LDA predicts that Nb2Si3C5 in R3m (at 6 GPa) has a density of states within about 0.2 eV of the Fermi level of 0.242 states/eV per atom. r2SCAN gives Ta3Nb3Ge2 in R32 a density of states within about 0.2 eV of the Fermi level of 1.141 states/eV per atom. PBE gives double perovskite Ba2CoWO6 ((001) biaxial strain, ε = -0.75%) a density of states within about 0.2 eV of the Fermi level of 0.453 states/eV per atom, a spin polarisation near the Fermi level of -99.97 % and a largest spin moment on one atom of 2.565 μB. Measurements on unstrained Ba2CoWO6 (cubic double perovskite, rock-salt ordered, Fm-3m) find an ordered moment of 2 μB (powder, for Co, 2 K, neutron diffraction). optB86b-vdW gives WC-type MoN in P-6m2 a density of states within about 0.2 eV of the Fermi level of 0.544 states/eV per atom and a mean Fermi velocity of 6.283 10⁵ m/s. SCAN predicts that RuNi2Ge in Fm-3m has a density of states within about 0.2 eV of the Fermi level of 1.042 states/eV per atom and a mean Fermi velocity of 1.938 10⁵ m/s. r2SCAN predicts that CrMoO6 in P4/mmm has a density of states within about 0.2 eV of the Fermi level of 0.413 states/eV per atom. PW91 predicts that Zr2NC in R-3m (lattice parameters set to Zr2NO values) has a density of states within about 0.2 eV of the Fermi level of 0.243 states/eV per atom and a mean Fermi velocity of 8.342 10⁵ m/s. LDA predicts that WPI in P-6m2 has a density of states within about 0.2 eV of the Fermi level of 0.544 states/eV per atom, a shear modulus (Hill average) of 54.86 GPa, a Young's modulus (Hill average) of 134.5 GPa, an elastic constant C11 of 164.3 GPa, an elastic constant C12 of 36.35 GPa and an elastic constant C13 of 38.15 GPa.